We ran hybrid DFT (HSE06) on LaBN2 [R-3m, No. 166] (-0.75% (10-10) biaxial strain) and found that its calculated VBM–CBM gap is 3.7 eV.

When FeAuF6 [R-3] (-1.6% biaxial strain in the (10-10) plane) is calculated with DFT (PBEsol), the calculated VBM–CBM gap is 0.3 eV.

When YAuSe2 [R-3m, No. 166] (at the lattice parameters of YAuS2) is calculated with DD-r2SCANH, the calculated VBM–CBM gap is 2.4 eV.

When RbLiSnCl6 [P312] (at 1 GPa) is calculated with HISS, the calculated VBM–CBM gap is 5.1 eV.

When HfZr3Se6Te2 [P3m1] (+1.5% biaxial strain in the (0001) plane) is calculated with HSE06+D3(BJ), the calculated VBM–CBM gap is 0.0 eV.

We ran DFT-LDA on KSnBrI2 [P21/m] and found that its calculated VBM–CBM gap is 2.1 eV.

We ran N12-SX on HfTi2Zn3 [P4/mmm, No. 123] and found that its calculated VBM–CBM gap is 0.0 eV.

When CuHg2InTe4 [Cm, No. 8] ((010) in-plane biaxial strain of +3.6%, no out-of-plane cell relaxation) is calculated with PBEsol+D3(BJ), the calculated VBM–CBM gap is 0.0 eV.

We ran hybrid DFT (HSE06) on Hf4RuAl [I422, No. 97] and found that its calculated VBM–CBM gap is 0.0 eV.

We ran hybrid DFT (HSE06) on RbBrF2 [P63/mmc, No. 194] (-2% (0001) biaxial strain) and found that its calculated VBM–CBM gap is 4.5 eV.

We ran HISS on KScO2 [P63/mmc] and found that its calculated VBM–CBM gap is 6.4 eV.

When ScAlN2 [P4/nmm, No. 129] is calculated with hybrid DFT (HSE06), the calculated VBM–CBM gap is 1.3 eV.

We ran PBEsol+DMFT on TaNb4 [I4/m, No. 87] and found that its calculated VBM–CBM gap is 0.0 eV.

When CoNiCuIn [Pmmm] is calculated with hybrid DFT (HSE06), the calculated VBM–CBM gap is 0.0 eV.

We ran hybrid DFT (HSE06) on In3Al4P4As3 [R3m, No. 160] (at the lattice parameters of In3Al4P4Sb3) and found that its calculated VBM–CBM gap is 0.9 eV.

When Y3GaAlN5 [R3m] is calculated with PBEsol0+SOC, the calculated VBM–CBM gap is 3.3 eV.

We ran optB88-vdW on HfS2 [I4/m, No. 87] (at the lattice parameters of TiS2) and found that its calculated VBM–CBM gap is 0.6 eV. Experiment gives HfS2 (P-3m1) a band gap of 1.96 eV (n-type).

We ran hybrid DFT (HSE06) on Ga2Al2PSb3 [P3m1] (on the lattice of Ga2Al2PAs3) and found that its calculated VBM–CBM gap is 0.4 eV.

When In3Al2PSb4 [R3m, No. 160] ((0001) in-plane biaxial strain of +3%, no out-of-plane cell relaxation) is calculated with GAM, the calculated VBM–CBM gap is 0.0 eV.

We ran hybrid DFT (HSE06) on Pb3S2I2 [C2/m, No. 12] and found that its calculated VBM–CBM gap is 2.1 eV.

We ran M06-2X on TiSiO4 [I-4m2, No. 119] and found that its calculated VBM–CBM gap is 9.5 eV.

We ran BEEF-vdW on LaMo2Si2C [P4/mmm, No. 123] and found that its calculated VBM–CBM gap is 0.0 eV.

When CsTe [Pbam, No. 55] is calculated with hybrid DFT (HSE06), the calculated VBM–CBM gap is 1.8 eV.

We ran PBE0 on AgAlO2 [P63/mmc] (+2.25% shear strain between [11-20] and [0001]) and found that its calculated VBM–CBM gap is 3.6 eV. In the lab, unstrained AgAlO2 (β, cristobalite type) shows a band gap of 2.83 eV.

When MnC4 [Pnnm] (on the lattice of MnB4) is calculated with r2SCAN+SOC, the calculated VBM–CBM gap is 0.0 eV.

When TaRu3AlZn [I4/mmm, No. 139] is calculated with MS0, the calculated VBM–CBM gap is 0.0 eV.

When Sn2Si [P-3m1, No. 164] is calculated with sX-LDA, the calculated VBM–CBM gap is 0.0 eV.

When CaZrN2 [R-3m, No. 166] is calculated with HSE03, the calculated VBM–CBM gap is 1.2 eV.

We ran B3PW91 on Ti2SiGeO8 [I-4m2, No. 119] and found that its calculated VBM–CBM gap is 4.6 eV.

When TiIrAgAl6 [P4mm, No. 99] is calculated with HISS, the calculated VBM–CBM gap is 0.0 eV.

When BiInS3 [P21/m, No. 11] is calculated with hybrid DFT (HSE06), the calculated VBM–CBM gap is 2.0 eV. Experiment gives BiInS3 (Pnma) a band gap of 1.3 eV (film, 500 nm, optical absorption).

We ran DFT-LDA on FeIr3 [P4/mmm, No. 123] (+1.5% (001) biaxial strain) and found that its calculated VBM–CBM gap is 0.0 eV.